Simulation summary

Calculations on WAsBr (P3m1) with optB86b-vdW yield an atomic volume of 20.1 Å³/atom. With PET-OMat-S (machine-learned potential), we obtain for MgMnO2 (R-3m) (remark: not the ground state) an atomic volume of 10.6 Å³/atom. With MACE-MPA-0 (machine-learned potential), we obtain for KLaTiNbO6 (F-43m) (under an applied pressure of 2.5 GPa) an atomic volume of 12.6 Å³/atom. With MACE-MPA-0 (machine-learned potential), we obtain for HfZrO4 (P21/c) an atomic volume of 13.0 Å³/atom. Calculations on ordered Sb2S1.5Se1.5 (Pm) with PBE+D3(BJ) yield an atomic volume of 24.8 Å³/atom. Calculations on tantalum diselenide (P63/mmc) (under an applied pressure of 1 GPa) with PBE+D3(BJ) yield an atomic volume of 21.0 Å³/atom. When TaSe2 (P63/mmc) at ambient pressure is measured, the volume is 21.58 Å³/atom (diffraction). Calculations on KCu3O2 (R-3m) with WC yield an atomic volume of 16.2 Å³/atom. Calculations on magnesia ((001) plane strained biaxially by -2.4%) with PET-MAD-S 1.6 (machine-learned potential) yield an atomic volume of 9.0 Å³/atom. As measured, unstrained MgO (Fm-3m) has a volume of 9.31 Å³/atom (296 K, diffraction).